Within PET-OMAD-S (machine-learned potential), Pb3C2Ge (space group I-4m2) is found to have a formation energy of 1.18 eV atom⁻¹. B2 CoAl (space group Pm-3m) (+2.25% strain along [001], no Poisson relaxation) was studied in DFT (r2SCAN), where its density of electronic states g(E) within roughly 0.2 eV on either side of the Fermi level equals 0.380 states/eV per atom. Within DFT (PBE), rock-salt TiN (space group Fm-3m) (+1.5% biaxial strain in the (110) plane) is found to have a volume of 9.8 A^3/atom. Experimentally, unstrained TiN (Fm-3m) has a volume of 9.51 Å³/atom (diffraction). Sn4SiGe3 (space group P3m1) (+3.6% shear strain between [0001] and [11-20]) was studied in DFT (r2SCAN), where its density of electronic states g(E) within roughly 0.2 eV on either side of the Fermi level equals 0.019 states/eV per atom.